Compound & Symmetry & Functional & Volume [Å³/atom] & expt. \\
\hline
Bi$_{3}$NiO$_{6}$ & P-1, triclinic & r2SCAN+U+rVV10 & 14.0 & - \\
Si$_{2}$TiW$_{3}$ & P1, triclinic & r²SCAN & 14.6 & - \\
SrMg2O3 & Pmm2 & r²SCAN & 12.7 & - \\
Ge$_{2}$NbO$_{6}$ & P-1, triclinic & r²SCAN & 10.1 & - \\
Mn2VTe5 & P-1 & r2SCAN+rVV10 & 25.6 & - \\
alpha-O$_{4}$SnW & - & r2SCANh & 13.7 & volume 13.65 Å³/atom (diffraction) \\
Cs5Au5HgBi4 & C2/m & r²SCAN & 41.8 & - \\
AlSiNSeF$_2$ & No. 14 & r2SCAN+rVV10 & 13.7 & - \\
RbCeHgO3 & C2/m & r²SCAN & 20.9 & - \\
ordered Ba$_{4}$Mg$_{0.5}$Cd$_{0.5}$ScRuMoO$_{12}$ & Pmm2, orthorhombic & r2SCAN+U+rVV10 & 13.6 & - \\
GaMn$_{2}$Ni$_{5}$ & I4/mmm, tetragonal & r²SCAN & 11.5 & - \\
Cu$_{5}$GaO$_{3}$S & Pc, monoclinic & r2SCAN+rVV10 & 12.4 & - \\
OZn$_{2}$ & P2$_{1}$, monoclinic & r²SCAN & 13.0 & - \\
MnOS$_{3}$Sr$_{2}$ & P-1, triclinic & r²SCAN & 22.8 & - \\
AsHgNa & P6$_{3}$mc, hexagonal & r2SCAN+rVV10 & 22.0 & - \\
AlInSSe$_{2}$ & P6$_{1}$, hexagonal & r2SCAN+rVV10 & 25.1 & - \\
In$_{2}$Mg$_{3}$O$_{12}$Si$_{3}$ & Ia-3d, cubic & r²SCAN & 10.7 & - \\
NaO$_{12}$Ru$_{3}$Sr$_{4}$ & P2$_{1}$/c, monoclinic & r²SCAN & 12.6 & - \\
GeN$_{4}$Zr$_{2}$ & Pnma, orthorhombic & r²SCAN & 12.8 & - \\
Mg3TiSe5 & P21/m & r2SCAN+rVV10 & 21.4 & - \\
Ni$_{3}$P$_{4}$W & C2/m, monoclinic & r2SCAN+rVV10 & 12.8 & - \\
O$_{6}$Rh$_{2}$W & Pbcn, orthorhombic & r2SCANh & 10.6 & - \\
AlCo$_{2}$Fe$_{6}$ & P-3m1, trigonal & r²SCAN & 11.6 & - \\
Al$_{4}$In$_{3}$NaSe$_{8}$ & P1, triclinic & r2SCAN+rVV10 & 25.2 & - \\
BCo$_{2}$Fe & Pnma, orthorhombic & revTPSS & 9.2 & - \\
GeMnTi$_{6}$ & P-4, tetragonal & r²SCAN & 16.5 & - \\
LaAu2InO4 & Cmcm & r²SCAN & 16.8 & - \\
MoN$_{5}$Sc$_{3}$ & Pnma, orthorhombic & r²SCAN & 13.1 & - \\
OSnZn$_{3}$ & Pm-3m, cubic & r2SCAN+rVV10 & 15.4 & - \\
ThCr2Si2-type As$_{2}$BaRu$_{2}$ & - & r²SCAN & 21.5 & - \\
Mn6InSb & P-6m2 & r²SCAN & 16.9 & - \\
Li$_{7}$O$_{3}$ & P2/m, monoclinic & r²SCAN & 9.5 & - \\